DFT results

formula, space group, case, method, remark, atomic volume [A^3/atom], measured
ScPb, Pnma, -, r2SCAN+SOC, -, 25.1, -
TaTiW4, C2/m, +0.8% uniaxial strain along [010], EAM (force field), -, 16.4, -
delafossite copper indium oxide, "R-3m, rhombohedral", -, PET-OMat-S (machine-learned potential), -, 14.2, volume = 13.60 Å³/atom (diffraction)
Mg2NiGaO6, "R3, rhombohedral", +0.5% biaxial strain in the (0001) plane, GGA-PBEsol, -, 9.6, -
lithium orthoniobate, "I4/mmm, tetragonal", -, r²SCAN, -, 8.9, "Li3NbO4 (C2/m): volume = 9.39 Å³/atom (20 K, diffraction)"
RbMnCl3, Pm-3m, -, MS1, -, 26.2, -
Ti6CoPt, "I4/mmm, tetragonal", -, PET-OMat-S (machine-learned potential), -, 15.8, -
AgHg2GaTe4, I-42m, -, GGA-PBEsol, -, 32.2, -
A15 V3Sn, -, -, GGA-PBEsol, -, 14.7, volume = 14.99 Å³/atom (diffraction)
L12 TiPd3, "Pm-3m, cubic", -, EAM (force field), -, 15.7, volume = 13.94 Å³/atom (diffraction)
In2AlSe4, "I-4, tetragonal", -1.5% biaxial strain in the (001) plane, r²SCAN, -, 29.1, -
Rb2AsGeH, "P21/m, monoclinic", -, r2SCAN+rVV10, -, 27.8, -
AgInTeSe, "C2, monoclinic", -, r²SCAN, -, 31.0, -
AgYIn2I6, "R3, rhombohedral", -, SevenNet-l3i5 (machine-learned potential), -, 44.5, -
Ti4PAsSb2, "P2/m, monoclinic", -, PET-OMAD-S (machine-learned potential), -, 18.3, -
Hf4SnBN4, "I4/m, tetragonal", -, GGA-PBEsol, -, 12.2, -
A15 V3Co, -, -2% uniaxial strain along [001], r²SCAN, -, 12.2, -
RbCdInI4Br2, "C2, monoclinic", +1.5% biaxial strain in the (001) plane, HSE, -, 43.8, -
Zr4NbN4, "I4/m, tetragonal", -, r²SCAN, -, 13.0, -
Cu2HgPbSeTe3, Cm, -, SevenNet-0 (machine-learned potential), -, 31.3, -
C22H24Se4, "P-1, triclinic", -, HSE06+D3(BJ), -, 10.3, -
Cu3Al3SiSe8, "P-4, tetragonal", -, HSE, -, 22.6, -
ScPt6Ag, "P4/mmm, tetragonal", +0.8% biaxial strain in the (001) plane, LDA, -, 15.1, -
CuGaTeS, "Cc, monoclinic", -1% biaxial strain in the (001) plane, PET-MAD-S 1.6 (machine-learned potential), -, 22.5, -
MoAu4, "I4/m, tetragonal", -, EAM (force field), -, 17.2, -
scheelite gadolinium arsenate, -, -, r²SCAN, -, 12.1, -
Ni2AgCu2Al5, "C2/m, monoclinic", +2.4% biaxial strain in the (010) plane, EAM (force field), doubtful: it relaxed to a cell whose proportions differ from the given one's by over 8%, 16.1, -
C5H3BrN2Se2, "P1, triclinic", at 4 GPa, HSE06+D3, -, 12.5, -
RbMgCuTe2, "I-4m2, tetragonal", -, PET-MAD-S 1.6 (machine-learned potential), -, 29.8, -
C20H20AsF6O4S12, "P-1, triclinic", at 1 GPa, rVV10, -, 11.2, "C20H20AsF6O4S12 (P-1) at ambient pressure: volume = 12.47 Å³/atom (293 K, diffraction)"
Pt5Ag3, "Amm2, orthorhombic", -1% biaxial strain in the (001) plane, EAM (force field), -, 15.2, -
Sr2Ag2SeTeF2, "Cm, monoclinic", -, SevenNet-0 (machine-learned potential), -, 22.0, -